{"compound": "CdZnAsI(11-20) slab", "space_group": "R3m", "system": "film 4.4 angstroms in thickness", "method": "PBEsol", "ionization energy [eV]": 5.64}
{"compound": "Pt4S3Se4Te", "space_group": "Pm", "system": "nanosheet, thickness 1 layer", "method": "LDA", "remark": "doubtful", "ionization energy [eV]": 5.03}
{"compound": "In2S3", "space_group": "R-3c", "system": "(0001) surface, 8.8 Å film", "method": "PBE+D3(BJ)", "ionization energy [eV]": 6.95}
{"compound": "GaAl2N2As(1 0 0) slab", "space_group": "P21", "system": "film 5.2 angstroms in thickness", "method": "PBE", "ionization energy [eV]": 5.59}
{"compound": "Mg3SSe2", "space_group": "P-3m1", "system": "(10-10) surface, 9.8 Å film", "method": "HSE06@PBE", "ionization energy [eV]": 4.98}
{"compound": "BaZn2As2", "system": "(101) thin film, ca. 12 Å thick, in the ordered crystal's own setting", "method": "PBE", "ionization energy [eV]": 4.39}
{"compound": "PbCrO4 (lead(II) chromate)", "space_group": "P21/c", "system": "(0 0 1) surface plane, film 6.9 angstroms in thickness", "method": "AM05", "remark": "doubtful", "ionization energy [eV]": 7.20}
{"compound": "cubic indium(III) nitride(1 1 0) slab", "system": "film 3.6 angstroms in thickness", "method": "PBE", "ionization energy [eV]": 5.45}
{"compound": "zinc-blende aluminium phosphide(1 1 0) slab", "space_group": "F-43m", "system": "film 11.6 angstroms in thickness", "method": "PBEsol", "ionization energy [eV]": 5.74}
{"compound": "wurtzite magnesium telluride(10-10) slab", "space_group": "P63mc", "system": "film 4.0 angstroms in thickness", "method": "PBE", "ionization energy [eV]": 5.81}
{"compound": "InTe", "space_group": "R3m", "system": "sheet, 3 layers", "method": "LAK", "remark": "doubtful", "ionization energy [eV]": 4.93}
{"compound": "NbP (niobium monophosphide)", "space_group": "I41md", "system": "(1 1 0) surface plane, film 8.2 angstroms in thickness", "method": "PBE", "ionization energy [eV]": 3.80}
{"compound": "Ta2O5 (tantalum(V) oxide)", "space_group": "Cmmm", "system": "(0 1 0) surface plane, film 12.9 angstroms in thickness", "method": "r2SCAN", "ionization energy [eV]": 5.84}
{"compound": "chalcopyrite-type zinc silicon diphosphide(1 1 0) slab", "system": "film 7.6 angstroms in thickness", "method": "PBE", "ionization energy [eV]": 5.54}
{"compound": "Cd5SeTe4(0 1 0) slab", "space_group": "R3m", "system": "film 4.6 angstroms in thickness", "method": "PBEsol", "ionization energy [eV]": 5.52}
{"compound": "alpha-germanium monoselenide", "space_group": "Pnma", "system": "nanosheet, 2 layers thick", "measured": "GeSe (orthorhombic layered, Pnma): ionisation energy = 5.48 eV (XPS)", "method": "LDA", "ionization energy [eV]": 4.46}